At the DFT-r2SCAN level, orthorhombic BaBr2 in Pnma shows a volume of 34.6 A^3/atom. In experiments on it, the volume is 33.90 Å³/atom (diffraction).

According to isotropic Eliashberg theory in PBEsol, Li2RhSn in F-43m has a Tc (isotropic Migdal–Eliashberg) of 0.1 K.

According to DFT-HSE06, KAu (potassium auride) in Fm-3m has a magnetic moment of 0.00 μ_B/atom.

According to r²SCAN, with a whole hole, cubic potassium fluorosilicate in Fm-3m (element: Si, hole: whole) has a Si K-edge E0 (first inflection, FCH) of 1850.2 eV, a photon energy of the first Si K-edge NEXAFS peak (FCH) of 1853.1 eV, a full-core-hole (FCH) Si 1s photoabsorption cross section at the lowest-energy peak of 0.998 Mb and a position of the silicon K-edge absorption maximum in the full core-hole (FCH) approximation of 1853.1 eV.

At the DFT-r2SCAN level, RhCuGaAl in Cmme shows a theoretical density of 8.25 g/cm^3, an E_hull (compound itself excluded from the hull) of 9 meV per atom, a crystal binding energy relative to isolated atoms of 4.57 eV per atom and a density of states at the Fermi level of 0.09 per eV per atom.

According to DFT-r2SCAN, K3VO4 (potassium orthovanadate) in I-42m has a magnetic moment of 0.00 μ_B/atom.

According to r²SCAN+rVV10 with independent particles and HSE06's gap, where absorption reaches 1 per μm, NaAlSi2C3 in P63/mmc (remark: by direct transitions alone, 0.73 eV above the indirect gap) has a photon energy at α = 1 × 10⁴ cm⁻¹ of 3.68 eV.

At the DFT-r2SCAN level, NdNi4As3 in P4/mmm (remark: 4f moments left out) shows a magnetic moment of 0.00 μ_B/atom.

At the DFT-HSE06 level, ZrTi2S6 in R-3 shows a computed smallest direct band-gap energy Eg,dir of 1.57 eV.

At the DFT-PBEsol level, LaZn2Ga2 in I4/mmm shows an electron-phonon resistivity at 300 K along the direction of highest conductivity of 12.94 micro-ohm cm, a ratio of the largest to the smallest principal resistivity of 1.18, a phonon-limited electrical resistivity at 77 K from the Ziman formula of 2.52 micro-ohm cm, a Drude relaxation time at 300 K of 13.9 fs, a plasma frequency (PBEsol) of 5.08 eV and a resistivity of a square wire of width 8 nm at 300 K of 31.6 micro-ohm cm.

According to DFT-r2SCAN, CsRb2AlF6 in P21/m has a computed E_gap of 7.47 eV.

At the r²SCAN+rVV10, for one domain at 0 K level, K2TiO3 (potassium metatitanate) in Pna21 shows an unsigned longitudinal piezoelectric modulus d in the c direction of 9.5 pC/N.